Computed values

Q: What does MACE-MPA-0 (machine-learned potential) give for NbAs (No. 109) (in the NbP lattice)?
A: The GH is 130.5 GPa, the Hill-averaged Young's modulus is 347.6 GPa, the C11 is 549.7 GPa, the C12 is 312.9 GPa, the C13 is 267.7 GPa and the C33 is 385.8 GPa.

Task: estimate the PBE result for CoPtNi6Si4 (No. 6) (uniaxial strain ε = +0.8% along [010]).
Answer: unit-cell parameter a 5.115 Å, cell length b 3.751 Å, c-axis lattice parameter 7.222 Å, D_calc 8.611 g cm⁻³, average nearest-neighbor distance ⟨dNN⟩ 2.327 Å and minimum first-shell coordination distance d_min of Co 2.319 Å

Task: estimate the GLLB-SC result for ZnSnO2 (No. 99).
Answer: me* 0.34 m_0

Task: estimate the r2SCAN result for Si2GeO6 (C222) (+2% biaxial strain in the (001) plane, other dimensions held).
Answer: mean in-plane stress (negative in compression) 5.035 GPa

Q: What does SevenNet-0 (machine-learned potential) give for La2Ni4Zn3Ge3 (No. 191) (-1.2% biaxial strain parallel to (0001))?
A: The average volume per atom is 16.8 Å³ per atom.

Task: estimate the PET-MAD-S 1.6 (machine-learned potential) result for HgCdSeTe (No. 25) (-4.5% biaxial strain parallel to (010)).
Answer: average volume per atom 30.8 Å³ per atom

Q: What does PBE give for Ga3B2P5 (No. 160)?
A: The average volume per atom is 17.1 Å³ per atom.

Q: What does LDA give for Pb3SeTe2 (No. 164)?
A: The calculated smallest direct gap is 0.399 eV.

Q: What does PBEsol give for CsMn2P2 (No. 139) (ferromagnetic (001) sheets with alternating magnetization)?
A: The density of states within about 0.4 eV of the Fermi energy is 0.666 states/eV per atom, the largest atomic spin magnetic moment is 1.810 Bohr magnetons and the energy referenced to the solution from a ferromagnetic initial guess is -4.70 meV per Mn atom.
Experiment gives CsMn2P2 (I4/mmm) an ordered moment of 2.94 μB (for Mn, 3.5 K, neutron powder diffraction).

Task: estimate the PBEsol result for MnNiF4 (No. 65).
Answer: unit-cell parameter a 6.673 Å, cell length b 6.723 Å, c-axis lattice parameter 3.147 Å, D_calc 4.461 g cm⁻³ and average nearest-neighbor distance ⟨dNN⟩ 2.017 Å

Task: estimate the PBE result for WMoN2 (No. 156) (+2.4% biaxial strain parallel to (0001)).
Answer: strain component in the direction normal to (0001) -1.940 %

Q: What does PBEsol give for Cs2LiMnF6 (No. 225)?
A: The E_form is -2.69 eV atom⁻¹.

Task: estimate the PET-OMat-S (machine-learned potential) result for CuCoAl2 (No. 225).
Answer: B0 145 GPa

Task: estimate the LDA result for HfTiN2 (No. 187) ((11-20) in-plane biaxial strain of -3%, no out-of-plane cell relaxation).
Answer: density of states within about 0.2 eV of the Fermi energy 0.227 states/eV per atom

Task: estimate the r2SCAN result for Hf2TiVO8 (No. 8).
Answer: unit-cell parameter a 12.63 Å, cell length b 3.857 Å, c-axis lattice parameter 6.736 Å, D_calc 6.173 g cm⁻³, average nearest-neighbor distance ⟨dNN⟩ 1.889 Å and ∠(a, c) of the conventional cell 106.8 degrees

Task: estimate the PBEsol result for Be2Zn2STe3 (No. 8) (+2% biaxial strain parallel to (001)).
Answer: average volume per atom 23.2 Å³ per atom

Task: estimate the PBEsol result for Ba2ZrTaO6 (No. 123) (uniaxial strain ε = -1% along [100]).
Answer: average volume per atom 14.0 Å³ per atom

Q: What does LDA give for Co3NiSi4 (R3) (+2.4% uniaxial strain along [0001], other dimensions held) (remark: doubtful)?
A: The strain energy per atom is 7.205 meV/atom.

Task: estimate the PBEsol result for HfZr3S8 (Amm2) (remark: doubtful).
Answer: reciprocal of the direction-averaged inverse hole effective mass 0.353 m_0

Task: estimate the r2SCAN result for chalcopyrite CdSnAs2.
Answer: GH 25.75 GPa, Hill-averaged Young's modulus 66.90 GPa, C11 78.04 GPa, C12 44.06 GPa, C13 44.61 GPa and C33 75.91 GPa
When it is measured, the Young's modulus is 75.3 GPa.

Task: estimate the PET-MAD-S 1.6 (machine-learned potential) result for Sr2Ta2Ir4Ga (C2/m).
Answer: GH 39.21 GPa and Hill-averaged Young's modulus 105.1 GPa

Q: What does HSE06 give for NiNaF3 (No. 221) (in the NiHgF3 lattice)?
A: The magnetic moment per atom is 0.40 Bohr magnetons per atom.
Experiment gives unstrained NiNaF3 (phase not stated) a saturation moment per atom of 0.0118 μB (in a saturating field, 77 K, weak ferromagnetic moment of canted antiferromagnet).

Q: What does MACE-MPA-0 (machine-learned potential) give for Pb2InNbO6 (P4/mmm) (remark: without LO-TO splitting)?
A: The top zone-centre optical mode is 719 cm⁻¹.

Q: What does rev-vdW-DF2 give for InCl3 (No. 14)?
A: The average volume per atom is 28.7 Å³ per atom.

Task: estimate the PBEsol result for C5SiN8 (I-4) (remark: doubtful: it includes the strain energy of another functional's geometry).
Answer: E_form 0.30 eV atom⁻¹

Task: estimate the PBE result for Sb2Pb2O7 (Fd-3m) (+2% uniaxial strain along [110], other dimensions held).
Answer: strain energy per atom 1.026 meV/atom and uniaxial stress (tension positive) 4.190 GPa

Task: estimate the r2SCAN result for BaMnSb2 (No. 139) (+1% biaxial strain parallel to (001)).
Answer: calculated band gap Eg 0.00 eV

Task: estimate the LDA result for Ru2CoNiSi8 (R3m).
Answer: density of states within about 0.4 eV of the Fermi energy 0.350 states/eV per atom

Task: estimate the PBE result for WP (P-6m2).
Answer: average volume per atom 14.6 Å³ per atom
Measurements on WP (Pnma) find a volume of 14.39 Å³/atom (diffraction).

Task: estimate the LAK result for fcc Ir (+0.75% biaxial strain parallel to (111)).
Answer: average volume per atom 14.8 Å³ per atom
Experiment gives unstrained Ir (Fm-3m) a volume of 14.15 Å³/atom (diffraction).

Q: What does PBE give for FeZnTe2 (No. 115) (uniaxial strain ε = +3.6% along [110]) (remark: doubtful)?
A: The density of states within about 0.4 eV of the Fermi energy is 0.732 states/eV per atom.

Q: What does PBE0@PBE give for BaSnO2 (No. 99)?
A: The calculated band gap Eg is 1.92 eV.